Computed values

formula; symmetry; case; functional; remark; volume [Å³ per atom]; measured
Cu2Au2Ag; No. 15; +0.75% isotropic strain within the (001) plane; r2SCAN meta-GGA; -; 15.3; -
Ca2LaTaO6; No. 12; -; DFT-LDA; -; 13.7; -
MgGaPd2; No. 225; -; DFT (PBEsol); -; 14.7; -
Hf4VRu; No. 123; -; SevenNet-0 (machine-learned potential); not the ground state; 19.0; -
Al5As4Sb; No. 119; under uniaxial strain of +1% in the [001] direction; PET-OMat-S+D3(BJ) (machine-learned potential); -; 24.0; -
Ba6SnS8; No. 225; -; r2SCAN meta-GGA; -; 33.6; -
Mg5STe4; No. 160; -; r2SCAN+rVV10; -; 31.0; -
Pt3Rh; No. 221; under 6 GPa pressure; vdW-DF-C09; -; 14.5; -
Ta4ZrNb; P2/m; -; PET-OMAD-S (machine-learned potential); -; 18.2; -
V2MoAl; No. 71; -; DFT (PBEsol); -; 13.9; -
NaBiHf2O6; No. 44; -; HSE06 hybrid DFT; -; 13.2; -
MgHg5Se4Te2; No. 157; -; PET-OMat-S+D3(BJ) (machine-learned potential); -; 30.7; -
Zr2VTa; No. 166; -; HSE06 hybrid DFT; "not the ground state; doubtful: the cells may be in different spin or electronic states, so their differences needn't come from the stated change"; 20.5; -
CoAl2; No. 225; -; GAM; -; 14.8; -
CsTlIn2I4; No. 10; -; DFT (PBEsol); -; 43.7; -
Ag2ScGaSe2Te2; No. 5; -; r2SCAN meta-GGA; -; 29.1; -
Ag3InGa2Te6; No. 5; -; r2SCAN+D3(BJ)-ATM; -; 31.3; -
FeCu5Pt2; I4/mmm; -; r2SCAN meta-GGA; not the ground state; 12.7; -
CdHg3Te4; No. 121; under 1 GPa pressure; Stillinger-Weber (force field); -; 33.0; -
Hg5SeTe4; No. 44; -; r2SCAN meta-GGA; -; 34.2; -
TaOI2; No. 12; -; r2SCAN+D3(BJ); -; 27.0; volume = 26.61 Å³/atom (293 K, diffraction)
CdPd5As; No. 123; -; DFT (PBEsol); -; 15.8; -
D019 Fe3Sn; P63/mmc; -; SCAN; -; 14.0; volume = 13.98 Å³/atom (diffraction)
Mg6HfO8; Fm-3m; -; PET-OMat-S (machine-learned potential); -; 10.8; -
CuGa3As2Te2; No. 115; -; HSE06 hybrid DFT; -; 25.2; -
HfNb; No. 227; -; rev-vdW-DF2; -; 19.6; -
Zr2Co2Ni; No. 71; -; r2SCAN meta-GGA; -; 14.9; -
rock-salt ZrN; -; under uniaxial strain of +3% in the [111] direction; DFT (PBEsol); -; 11.9; unstrained ZrN (Fm-3m): volume = 11.99 Å³/atom (diffraction)
MgZn4S4Te; No. 1; -; SevenNet-l3i5 (machine-learned potential); -; 22.5; -
Lu2ZrN2; No. 166; -; HSE06+D3(BJ); -; 15.3; -
PrCo2B2; I4/mmm; -; PET-OMat-S (machine-learned potential); -; 13.0; -
CsCl-type IrAl; -; -; HSE06 hybrid DFT; -; 13.3; -